1. Co-Ru-Al compound Co2RuAl4 in #160: PBEsol energy of formation -0.14 eV per atom
2. cobalt sulfarsenide in #10: PET-OMat-S (machine-learned potential) volume 15.2 Å³ per atom [experiment: CoAsS (Pca21): volume 14.49 Å³/atom (diffraction)]
3. PdPb in Cmcm: HSE06 density of states within about 0.2 eV of the Fermi level 0.433 states/eV per atom, mean Fermi velocity 10.06 10⁵ m/s
4. MgLa2CoO6 (magnesium lanthanum cobalt oxide) in #148, [0001] axis strained by +1.6%, remaining dimensions unchanged: r2SCAN mean distance to the nearest neighbour 2.009 Å, shortest distance from Co to its first shell of neighbours 1.880 Å, longest distance from Co to its first shell of neighbours 1.880 Å